vdW-DF-cx gives Zn4TeSe3 (space group P-43m) a compression modulus of 59 GPa.
PBEsol gives ZnTe (space group R3m) an elastic Debye temperature θD of 226.0 K. Measurements on ZnTe (F-43m) find a Debye temperature of 225 K (from low-temperature elastic constants, on a single crystal).
PBEsol predicts that ZnHg3S4 (space group P-43m) has a compression modulus of 64 GPa.
PET-OMAD-S (machine-learned potential) predicts that defect chalcopyrite CdIn2Te4 (space group I-4) has a C44 of 19.52 GPa, a ν_VRH of 0.267, a longitudinal sound velocity vl (polycrystalline) of 2.703 km s⁻¹, a polycrystalline transverse sound velocity of 1.523 km s⁻¹ and an elastic Debye temperature θD of 155.1 K.
HSE06 predicts that wurtzite ZnS (space group P63mc) has a calculated lowest direct band-gap energy E_dir of 3.550 eV. Experimentally, it has a band gap of 3.91 eV (2H, 2 K, gap at Gamma).
PBEsol predicts that 3C-SiC (space group F-43m) (-1% uniaxial strain parallel to [001]) (remark: without LO-TO splitting) has a highest-frequency Γ mode without LO–TO splitting of 793 cm^-1. Experimentally, unstrained SiC (3C (zinc blende), F-43m) has a highest zone-centre phonon of 797.5 cm⁻¹ (292 K, FTIR reflectance).
revPBE gives Ag (space group Fm-3m) (+1.5% biaxial strain in the (001) plane, other dimensions held) (remark: doubtful) a density of electronic states g(E) within roughly 0.2 eV on either side of the Fermi level of 0.279 states/eV per atom.
PET-OMat-S (machine-learned potential) gives TiNiGe half-Heusler (at p = 12 GPa) a κl,avg (300 K) of 28.16 W m-1 K-1 and an average lattice thermal conductivity of the isotopically pure crystal at room temperature of 30.83 W m-1 K-1.